Computed values

HoPt3 in No. 221 by MS2 => formation energy from the elements -1.02 eV/atom
LiBaF3 in No. 221 by r2SCAN+D4 => length of lattice vector a 3.973 angstrom [experimental value: a = 3.995 Å (perovskite)]
Pb7O4(BO3)Br3 in No. 15 by GGA-PBEsol => calculated energy gap 1.71 eV
tolbachite (CuCl2) by B3LYP (remark: it relaxed far from the starting structure; in its own antiferromagnetic order) => net magnetic moment μ 0.00 μB/atom
HgCr2S4 in Fd-3m by r²SCAN => length of lattice vector a 10.307 angstrom [experimental value: a = 10.206 Å (spinel)]
rhombohedral B4C by r2SCAN-L => average volume per atom 7.4 Å³/atom
CsCl-type LaMg by RPBE => length of lattice vector a 4.016 angstrom [experimental value: a = 3.98 Å (B2)]
inverse spinel NiFe2O4 in No. 74 by r2SCAN+rVV10 => net magnetic moment μ 0.29 μB/atom [experimental value: NiFe2O4 (spinel, Fd-3m): saturation moment per atom = 0.329 μB (low temperature)]
YIG (Y3Fe5O12), on the r2SCAN+D4 structure by HSE (remark: on the structure from r²SCAN+D4, of the electrons alone, at long wavelengths) => real part of the refractive index 2.15, birefringence δ 0.000 [experimental value: refractive index = 2.22 (single crystal, at 1153 nm)]
Na3VB6O13 in P212121 by revPBE (remark: it relaxed far from the starting structure) => length of lattice vector a 7.872 angstrom, cell length b 10.449 angstrom, cell length c 13.217 angstrom [experimental value: a = 7.736, b = 10.188, c = 12.57 Å (273 K, diffraction, on the paper's own axes)]
PrAlO3 in No. 167 by revPBE+D3 => average volume per atom 10.8 Å³/atom [experimental value: volume = 10.78 Å³/atom (diffraction)]
Nb2CAs MAX phase in P63/mmc by OFR2 => isotropic shear modulus 128 GPa, Young's modulus (isotropic average) 321 GPa, Poisson's ratio (polycrystalline average) 0.255, elastic tensor component C11 347 GPa, elastic tensor component C12 123 GPa, elastic tensor component C13 165 GPa
cubic CrN by r2SCAN+D4 => incompressibility 273 GPa [experimental value: bulk modulus = 257 GPa (powder, 300 K, synchrotron X-ray diffraction in a large-volume press)]
BaCuSF in No. 129 by rVV10 => formation energy from the elements -2.16 eV/atom
Ta5Ge3 in No. 140 by rev-vdW-DF2 => formation energy from the elements -0.36 eV/atom
Cr2GaC in No. 194 by vdW-DF3-opt2 => average volume per atom 11.0 Å³/atom